Calculated properties

PdFeOTe [P4/nmm], uniaxial [110] strain of -1.5%; HSE06 (remark: doubtful: it relaxed to a cell whose proportions differ from the given one's by over 8%); volume: 17.2 Å³ per atom
Sc3Au2Zn [P4/mmm]; r2SCAN; volume: 19.1 Å³ per atom
Ag2CdSe4 [I41/a]; HSE06 (remark: doubtful: the cell's symmetry or starting geometry may have kept it from a lower structure); density of states within about 0.4 eV of the Fermi level: 0.219 states/eV per atom
SrScAgSe₃ [Cmcm]; r2SCAN; density: 5.471 g/cm³; mean distance to the nearest neighbour: 2.694 Å; lattice constant a: 4.082 Å; lattice constant b: 13.64 Å; lattice constant c: 10.41 Å; mean distance from the Sc site to its 6 nearest neighbours: 2.815 Å
Li₂GaBS₄ [I4̄]; PBEsol; mean electron mass: 0.47 electron masses
Mn₂FeOsSi₈ [I4/mmm]; LDA; density of states within about 0.4 eV of the Fermi level: 0.453 states/eV per atom
A15 Ta₃Sn, biaxially strained by -1.2% in the (001) plane; vdW-DF3-opt1; volume: 18.1 Å³ per atom [experiment: unstrained Ta3Sn (Pm-3n): volume = 18.36 Å³/atom (diffraction)]
CaLa₂SiO₆ [R3̄]; PBEsol; elastic Debye temperature: 443.7 K